1. Ba2YCu3O8 in P4/mmm: r2SCAN meta-GGA formation energy -1.89 eV/atom
2. cubic thallium copper chromium bromide (Tl2CuCrBr6) in Fm-3m: r2SCAN+U density 6.07 g/cm³, energy above competing phases 43 meV/atom
3. orthorhombic Co2Sr3O5Cl2 in Immm: r2SCAN+U+rVV10 volume 15.0 Å³/atom; vs experiment: Co2Sr3O5Cl2 (I4/mmm): volume = 15.33 Å³/atom (diffraction)
4. tetragonal silver iron chloride (Ag2FeCl4) in I-42m: r2SCAN+U+rVV10 volume 25.3 Å³/atom
5. triclinic CrNaB2O5 in P-1: r2SCAN+U net magnetic moment 0.00 μB/atom
6. GaAlTe2 in I4/mcm: r2SCAN meta-GGA volume 29.0 Å³/atom
7. cubic intermetallic MgRhCuIn in F-43m: r2SCAN meta-GGA density 8.10 g/cm³, cohesive energy 3.69 eV/atom, states at Fermi level 0.41 per eV per atom
8. rhombohedral copper manganese oxide (Cu3Mn3O8) in R-3m: r2SCAN meta-GGA volume 10.0 Å³/atom